Calculated properties

Crystal, Theory, Volume per atom [Å3/atom], expt.
wurtzite HgSe, GGA-PBE, 30.9, HgSe (F-43m): volume 28.07 Å³/atom (diffraction)